First-principles data

PET-OMat-S (machine-learned potential) run on sodium zinc tin sulfide (Na2ZnSnS4) [No. 121] finished: volume = 25.6 Å³/atom
PBEsol run on CaMgGe2Al [No. 119] finished: volume = 20.8 Å³/atom
ωB97X run on calcium iron oxide (Ca2FeO3) [No. 164] finished: volume = 12.7 Å³/atom
HSE06 run on Cd3ZnS3Te [No. 6], -0.5% biaxial strain in the (010) plane finished: volume = 26.1 Å³/atom
PET-MAD-S 1.6 (machine-learned potential) run on K2CuI [Cmcm] finished: volume = 39.6 Å³/atom
HSEsol run on YAu2Ge2 [I4/mmm], at 6 GPa finished: volume = 18.3 Å³/atom
HSE06 run on intermetallic SrMoIr [No. 129] finished: volume = 24.1 Å³/atom
PET-MAD-S 1.6 (machine-learned potential) run on barium vanadium oxide (Ba3V2O8) [No. 166] finished: volume = 15.8 Å³/atom; vs measured: volume 15.79 Å³/atom (diffraction)
r2SCAN run on lithium cadmium gallium sulfide (LiCd2GaS4) [No. 121] finished: volume = 22.7 Å³/atom
HSE06 run on Sc2AgGa3 [Pmm2], at 16 GPa finished: volume = 15.9 Å³/atom
r2SCAN run on Cd2ZnSTe2 [I-4m2] finished: volume = 29.5 Å³/atom
r2SCAN run on stannite Cu2ZnSnSe4, -2.4% uniaxial strain along [110] finished: volume = 22.9 Å³/atom; vs measured: unstrained Cu2ZnSnSe4 (I-42m): volume 22.93 Å³/atom (diffraction)
r²SCAN+rVV10 run on AlPSe4 [No. 82] finished: volume = 25.9 Å³/atom
PET-MAD-S 1.6+D3(BJ) (machine-learned potential) run on tin hafnium oxide (SnHfO3) [No. 160] finished: volume = 14.3 Å³/atom
HSEsol run on SrCaZn [P4/nmm] finished: volume = 34.8 Å³/atom
PBEsol run on intermetallic V5Ni [No. 65] finished: volume = 12.4 Å³/atom
PBEsol run on HYSe2 [R3m] finished: volume = 23.5 Å³/atom
PBEsol run on Cd4SSe2Te [No. 160], +2% biaxial strain in the (10-10) plane finished: volume = 29.2 Å³/atom
r2SCAN run on TiSe2 [Pbcn], -1.6% biaxial strain in the (001) plane finished: volume = 21.6 Å³/atom; vs measured: unstrained TiSe2 (P-3m1): volume 21.80 Å³/atom (diffraction)
r²SCAN+D3(BJ) run on gold fluoride (AuF2) [No. 64], +1% uniaxial strain along [001] finished: volume = 15.2 Å³/atom
r2SCAN run on NaGaSe2 [I4/mcm] finished: volume = 23.2 Å³/atom
MS-PBEl run on niobium rhodium germanide (NbRh3Ge2) [No. 123] finished: volume = 14.5 Å³/atom
PET-OMat-S (machine-learned potential) run on SiGe3O8 [No. 1] finished: volume = 16.6 Å³/atom
N12 run on rubidium potassium lanthanum bromide (RbK2LaBr6) [No. 146], +0.5% biaxial strain in the (0001) plane finished: volume = 42.5 Å³/atom